{"compound": "monoclinic C₅H₅NO₃S", "space_group": "P2₁/c", "system": "at 3 GPa", "method": "r2SCAN+D3(BJ)", "mean atomic volume [Å³ per atom]": 8.5, "measured": "C5H5NO3S (P21/c) at ambient pressure: volume 10.26 Å³/atom (298 K, diffraction)"}
{"compound": "LiCa2AgCl6", "space_group": "R3", "system": "at 2 GPa", "method": "PET-OMat-S (machine-learned potential)", "mean atomic volume [Å³ per atom]": 23.8}
{"compound": "tetragonal ZrCo₂P₂", "space_group": "I4/mmm", "method": "MACE-MPA-0 (machine-learned potential)", "mean atomic volume [Å³ per atom]": 12.7}
{"compound": "Li8Ga", "space_group": "I4/mmm", "method": "mBEEF", "mean atomic volume [Å³ per atom]": 17.0}
{"compound": "rhombohedral AlB₄Sb₃As₂", "space_group": "R3m", "method": "PBEsol", "mean atomic volume [Å³ per atom]": 17.7}
{"compound": "trigonal Pb₂SnSSe₂", "space_group": "P3̄m1", "method": "AM05", "mean atomic volume [Å³ per atom]": 27.6}
{"compound": "cubic potassium hexafluorostannate(IV)", "space_group": "Fm3̄m", "method": "r2SCAN", "mean atomic volume [Å³ per atom]": 16.5}
{"compound": "orthorhombic ordered Cu₂HgSn₀.₅Ge₀.₅O₄", "space_group": "Amm2", "method": "PBEsol", "mean atomic volume [Å³ per atom]": 13.2}
{"compound": "cubic AlSn₂TaO₆", "space_group": "Fm3̄m", "method": "r2SCAN", "mean atomic volume [Å³ per atom]": 11.9}
{"compound": "tetragonal ordered Mg₀.₅Cd₀.₂₅Hg₀.₂₅Te", "space_group": "I4̄", "system": "-3% biaxial strain in the (001) plane", "method": "PET-OMat-S (machine-learned potential)", "mean atomic volume [Å³ per atom]": 34.6}
{"compound": "orthorhombic Cu₃Ag", "space_group": "Pmmn", "method": "PBEsol", "mean atomic volume [Å³ per atom]": 12.7}
{"compound": "Ag2ZnSiSSe3", "space_group": "Cm", "method": "r2SCAN", "mean atomic volume [Å³ per atom]": 23.2}
{"compound": "In2Al2P3Sb", "space_group": "R3m", "method": "GFN1-xTB (tight binding)", "mean atomic volume [Å³ per atom]": 24.2}
{"compound": "tetragonal Ru₈Cu", "space_group": "I4/mmm", "method": "r2SCAN+rVV10", "mean atomic volume [Å³ per atom]": 13.3}
{"compound": "tetragonal Ta₂Ru₄NiRh", "space_group": "P4/mmm", "method": "PBEsol", "mean atomic volume [Å³ per atom]": 13.9}
{"compound": "cubic Pb₂SnTiO₆", "space_group": "Fm3̄m", "method": "SevenNet-l3i5 (machine-learned potential)", "mean atomic volume [Å³ per atom]": 13.3}
{"compound": "C6H12S2", "space_group": "P-1", "system": "at 1 GPa", "method": "HSE06+D3", "mean atomic volume [Å³ per atom]": 9.3}
{"compound": "tetragonal Nb₈Mn", "space_group": "I4/mmm", "method": "PBEsol", "mean atomic volume [Å³ per atom]": 16.7}
{"compound": "tetragonal CoCuAl", "space_group": "I4mm", "method": "revTPSS", "mean atomic volume [Å³ per atom]": 11.5}
{"compound": "tetragonal AgPS₂", "space_group": "P4mm", "method": "MACE-MPA-0 (machine-learned potential)", "mean atomic volume [Å³ per atom]": 19.5}
{"compound": "cubic phosphorus", "space_group": "Pa3̄", "method": "rev-vdW-DF2", "mean atomic volume [Å³ per atom]": 33.2, "measured": "P (Cmce): volume 19.03 Å³/atom (293 K, diffraction)"}
{"compound": "hexagonal Hf₆VSb₂", "space_group": "P6̄2m", "method": "r2SCAN", "mean atomic volume [Å³ per atom]": 21.0}
{"compound": "monoclinic Pd₇Al₃", "space_group": "C2/m", "system": "-1.6% biaxial strain in the (010) plane", "method": "r2SCAN", "mean atomic volume [Å³ per atom]": 14.2}
{"compound": "monoclinic ordered In₀.₈Al₀.₂P₀.₄Sb₀.₆", "space_group": "C2", "method": "PBEsol", "mean atomic volume [Å³ per atom]": 29.1}
{"compound": "Sc8AlInBi2N4", "space_group": "Imm2", "system": "+1% biaxial strain in the (001) plane", "method": "r2SCAN", "mean atomic volume [Å³ per atom]": 17.4}
{"compound": "tetragonal Ag₅Au₂", "space_group": "I4/mmm", "method": "EAM (force field)", "mean atomic volume [Å³ per atom]": 17.0}
{"compound": "Hf7In", "space_group": "Cmmm", "system": "at 3 GPa", "method": "r2SCAN", "mean atomic volume [Å³ per atom]": 21.4}
{"compound": "orthorhombic Fe₂Pt₂Ni₃", "space_group": "Cmmm", "method": "r2SCAN", "mean atomic volume [Å³ per atom]": 12.6}
{"compound": "tetragonal BaNiPb₃", "space_group": "I4mm", "method": "r2SCAN", "mean atomic volume [Å³ per atom]": 28.2}
{"compound": "orthorhombic Ta₃Ti₂W₃", "space_group": "Immm", "system": "-1.6% uniaxial strain along [001]", "method": "HSE06", "mean atomic volume [Å³ per atom]": 16.8}
{"compound": "trigonal CrW₃C₂N₂", "space_group": "P3m1", "method": "MACE-MPA-0 (machine-learned potential)", "mean atomic volume [Å³ per atom]": 9.8}
{"compound": "cubic barium tin oxide", "method": "rigid-ion Morse (force field)", "mean atomic volume [Å³ per atom]": 14.0, "measured": "volume 13.87 Å³/atom (diffraction)"}